DFT results

Formula	Space group	Case	Functional	Calculated E$_g$^dir [eV]	expt.
Al$_2$NP(11$\bar{2}$0) surface	R3m, No. 160	3.4 Å thick film	PBE	2.834	-
wurtzite Si$_{0.5}$Ge$_{0.5}$(10$\bar{1}$0) surface	-	slab thickness 16.9 Å, H-passivated	PBEsol	0.541	-
chalcopyrite silver aluminum diselenide(110) surface	I$\bar{4}$2d, No. 122	4.3 Å thick film	PBEsol	2.920	bulk AgAlSe2 (I-42d): band gap = 2.55 eV
Mg$_3$Se$_2$S	Cmc2$_1$, No. 36	-	HSE06@PBE	3.802	-
TaNbO5	Pmn21	(100) surface, 9.6 Å film	HSE06	3.612	-
Ga$_2$SbBi(11$\bar{2}$0) surface	R3m, No. 160	11.2 Å thick film	r²SCAN	0.323	-
PtSnSe(001) surface	P2$_1$3, No. 198	6.4 Å thick film	PBE	0.805	-
Y2ScGaN4	R3m	(11-20) surface, 6.6 Å film	HSE06	2.046	-